Calculated properties

Within HSE, BP (boron phosphide) [P6_3/mmc, no. 194] is found to have a theoretical smallest direct gap of 0.491 eV. Experiment gives BP (F-43m) a smallest direct gap of 4.25 eV (film, photo- and electroreflectance).
Within HSE06@PBE, the (110) surface of thortveitite-type In2Ge2O7 [C2/m] (5.3 Å film) is found to have a theoretical smallest direct gap of 3.328 eV. Measurements on bulk In2Ge2O7 (C2/m) find a band gap of 4.43 eV.
Within GGA-PBE, a sheet of WSTe [P63mc] (1 layer) is found to have a theoretical smallest direct gap of 1.691 eV.
SiGeO4 [Cmmm, no. 65] was studied in HSE06@PBE, where its theoretical smallest direct gap equals 4.527 eV.
Within HSE, the (11-20) surface of B4 magnesium oxide (6.6 Å thick film) is found to have a theoretical smallest direct gap of 4.559 eV. Experimentally, bulk MgO (Fm-3m) has a band gap of 7.8 eV (direct).
The (11-20) surface of HgZnSeTe [R3m, no. 160] (8.6 Å thick film) was studied in HSEsol, where its theoretical smallest direct gap equals 1.679 eV.
The (010) surface of BaGa2As2 [P2_1/c, no. 14] (9.9 Å thick film) was studied in HSE06@PBE, where its theoretical smallest direct gap equals 1.192 eV.
Within HSE, a freestanding sheet of InSbSeTe2 [R3m, no. 160] (1-layer slab) is found to have a theoretical smallest direct gap of 1.268 eV.
The (0001) surface of low quartz (silica) (12.7 Å thick film) was studied in PBEsol+D3(BJ), where its theoretical smallest direct gap equals 3.968 eV. As measured, bulk SiO2 (P42/mnm) has an optical gap of 8.75 eV (single crystal, 290 K, optical absorption threshold).
Within HSE06@PBE, GaAlN2 [Pmn21] is found to have a theoretical smallest direct gap of 4.019 eV.
w-BN [P63mc] was studied in GGA-PBE, where its theoretical smallest direct gap equals 8.235 eV. Measurements on BN (hexagonal (layered), P63/mmc) find a smallest direct gap of 6.42 eV (film, 300 K, photocurrent excitation spectroscopy).
A freestanding sheet of CuInP2Se6 (CIPSe) [P-31c, no. 163] (2L) was studied in PBE+D3(BJ), where its theoretical smallest direct gap equals 0.808 eV.